Computed values

Ca2H3Br (P-3m1)
functional: DFT-r2SCAN
remark: doubtful: two programs disagree under PBEsol
birefringence (extraordinary less ordinary index): -0.126

NaH2N (Pmmn)
functional: DFT-r2SCAN
energy of formation: -0.4 eV/atom
observed: NaH2N (rhombic, Fddd): formation enthalpy = -124 kJ/mol (298 K)

InGa2Sb3 (I-4m2), at 3 GPa
functional: revTPSS
volume: 29 Å³/atom

fluorite CaF2, -1.5% uniaxial strain parallel to [110]
functional: DFT-HSE06
theoretical band gap: 9.5 eV
observed: unstrained CaF2 (Fm-3m): band gap = 11.8 eV (indirect)

BeHg7SSe7 (P3m1)
functional: DFT-r2SCAN
remark: without LO-TO splitting
top optical phonon: 515 cm-1

CaReF6 (R-3), +2% biaxial strain in the (11-20) plane
functional: DFT-PBEsol
largest spin moment on one atom: 1.704 μB
energy relative to the unstrained cell: 2.444 meV/atom
mean in-plane stress, positive in tension: 1.300 GPa

Mg4STe3 (R3m)
functional: PET-OMAD-S (machine-learned potential)
lowest optical phonon at the zone centre (negative if imaginary): 28.51 cm⁻¹

Ba2HfZrO6 (Fm-3m), -2% biaxial strain parallel to (001)
functional: DFT-PBEsol
energy relative to the unstrained cell: 15.18 meV/atom
mean in-plane stress, positive in tension: -8.525 GPa

HfTaB4 (Pmmm)
functional: DFT-HSE06
elastic Debye temperature: 700.6 K

ZnAlAsS (R3m), -3.6% biaxial strain parallel to (0001)
functional: MACE-MPA-0 (machine-learned potential)
volume: 21 Å³/atom

wurtzite ZnTe, +0.75% biaxial strain parallel to (10-10)
functional: DFT-PBEsol
remark: without LO-TO splitting
top optical phonon: 181 cm-1
observed: unstrained ZnTe (zinc blende, F-43m): highest zone-centre phonon = 177 cm⁻¹ (single crystal, 300 K, off-resonance Raman)

Sc4Au6CuPd (I4mm)
functional: DFT-PBEsol
density of states within about 0.4 eV of the Fermi level: 0.387 states/eV per atom
shear modulus (Hill average): 53.25 GPa
Young's modulus (Hill average): 141.4 GPa
elastic constant C11: 242.3 GPa
elastic constant C12: 49.43 GPa
elastic constant C13: 102.6 GPa

BiO2 (C2/c), +2% uniaxial strain parallel to [001]
functional: DFT-r2SCAN
remark: without LO-TO splitting
top optical phonon: 662 cm-1

Ta5Mo2 (I4/mmm)
functional: optB86b-vdW
volume: 17 Å³/atom

V7Cr (I4/mmm)
functional: PET-MAD-S 1.6 (machine-learned potential)
lowest optical phonon at the zone centre (negative if imaginary): 153.1 cm⁻¹

Hg2Mg2Se3Te (P-4m2), -1.6% biaxial strain in the (100) plane
functional: DFT-HSE06
volume: 29 Å³/atom

PtLiZn (I4mm)
functional: SCAN
volume: 13 Å³/atom

Na2Li4AcScP4 (C2/m)
functional: HSEsol
remark: doubtful
mean electron mass: 0.50 m_e

CoSn2 (I4/mcm), +3% uniaxial strain parallel to [110]
functional: DFT-HSE06
remark: without LO-TO splitting
top optical phonon: 233 cm-1

Al3PBiSb (P3m1)
functional: DFT-PBEsol
bulk modulus: 55 GPa

InBPSb (R3m)
functional: DFT-HSE06
theoretical band gap: 1.1 eV

MgZn5S3Se3 (P3m1), (0001)-plane biaxial strain: +2.4%, cell clamped out of plane
functional: DFT-PBEsol
lowest optical phonon at the zone centre (negative if imaginary): 32.50 cm⁻¹
mean electronic relative permittivity: 6.296
long-wavelength refractive index (mean over directions): 2.509
birefringence (extraordinary less ordinary index): -0.042

SrMgAg5 (I-4m2)
functional: DFT-PBEsol
lowest optical phonon at the zone centre (negative if imaginary): 66.69 cm⁻¹

Mn2FeZn (F-43m)
functional: DFT-PBEsol
remark: doubtful
energy of formation: 0.1 eV/atom